At the LDA level, CuIn4AlSe8 (space group P-42m) shows an enthalpy of formation of -0.5 eV per atom.

At the r2SCAN+D3(BJ)-ATM level, CsCl-type VRu (biaxial ε∥ = +3%, (110) plane) shows a volume per atom of 14 Å^3/atom. When unstrained VRu (Pm-3m) is measured, the volume is 13.50 Å³/atom (diffraction).

According to optB88-vdW, SrPt3Si2 (space group P6/mmm) (same cell size and shape as SrPt3Ga2) has an average DOS within approximately ±0.2 eV of the Fermi level of 0.636 states/eV per atom.

At the HSE06 level, Ta5Fe (space group Cmmm) shows a volume per atom of 17 Å^3/atom.

According to rVV10, ZrTiSnS6 (space group P3m1) (under uniaxial strain of +1% in the [11-20] direction) (remark: doubtful: the cells may differ in a second way, such as a distortion that only some of them made, so their differences needn't come from the stated change) has a ΔE vs. the undeformed cell of 0.553 meV/atom.

At the LDA level, C11b Zr2Pd (shear strain of +3% between the [110] and [001] directions) shows an average DOS within approximately ±0.2 eV of the Fermi level of 0.659 states/eV per atom, a Fermi velocity averaged over the Fermi surface of 4.331 10⁵ m/s, a ΔE vs. the undeformed cell of 3.710 meV/atom and a shear stress τ of 2.090 GPa.

At the PBEsol+DMFT level, TiVPd2Si4 (space group P4/mmm) shows a largest lasting magnetic moment of any d shell in the paramagnetic regime of 0.416 μ_B, a max. instantaneous d moment of 1.893 μ_B and a quasiparticle mass enhancement 1/Z of 1.219.

At the PET-MAD-S 1.6 (machine-learned potential) level, ordered CdS0.8Te0.2 (space group R3m) shows a polycrystalline shear modulus in the Voigt-Reuss-Hill approximation of 14.80 GPa, a Young's modulus (Voigt–Reuss–Hill average) of 40.71 GPa, a C11 of 75.84 GPa, a C12 of 47.30 GPa, a C13 of 40.36 GPa and a C33 of 82.99 GPa.

At the r2SCAN+D3(BJ) level, Rb2SrCd2S4 (space group C2/m) (biaxial ε∥ = -2%, (001) plane) shows a volume per atom of 27 Å^3/atom.

At the PBEsol level, La4NAsSb2 (space group P2/m) shows an enthalpy of formation of -1.2 eV per atom.

According to HISS+SOC, BaAuAgSn2 (space group F222) has a volume per atom of 26 Å^3/atom.

At the HSE06+D3(BJ) level, SmYO2Br2 (space group Imma) (+1% biaxial strain in (001), no Poisson relaxation) shows a maximum local spin moment of 4.906 μ_B.

According to LDA, SrGa2Ge2 (space group P-3m1) has a volume per atom of 22 Å^3/atom.

At the r2SCAN level, monoclinic gallium sesquioxide (biaxial ε∥ = +2%, (001) plane) (remark: without LO-TO splitting) shows a maximum zone-center phonon frequency (no LO-TO splitting) of 748 cm-1. Experimentally, unstrained Ga2O3 (β, C2/m) has a highest zone-centre phonon of 766.7 cm⁻¹ (298 K, Ag(10), highest Raman-active mode).

At the PBEsol level, dimolybdenum trioxide (Mo2O3) (space group R-3c) (uniaxial ε_[11-20] = +1.5%, ε⊥ = 0) (remark: without LO-TO splitting) shows a maximum zone-center phonon frequency (no LO-TO splitting) of 707 cm-1.

According to PBEsol, GaAl2NP2 (space group P3m1) (-0.5% biaxial strain in the (0001) plane) (remark: without LO-TO splitting) has a maximum zone-center phonon frequency (no LO-TO splitting) of 575 cm-1.